Computed values

Calculations on tetragonal LiBSe2 (space group I-42d) with r²SCAN yield a compression modulus of 59 GPa. With GGA-PBE, we obtain for orthorhombic SnO (space group Pca2_1) a magnetic moment per atom of 0.00 μB/atom. Calculations on Fe2OsO6 (space group P-31m) with r2SCAN+U yield a magnetic moment per atom of 0.89 μB/atom. Experimentally, MgZn2 (P63/mmc) has a shear modulus of 32.6 GPa (single crystal, Hill average of measured single-crystal elastic constants) and a Young's modulus of 68.65 GPa (hexagonal Laves, polycrystal). With r²SCAN, we obtain for eta-MgZn2 (space group P6_3/mmc) an elastic shear modulus of 42.4 GPa and an elastic modulus of 107 GPa.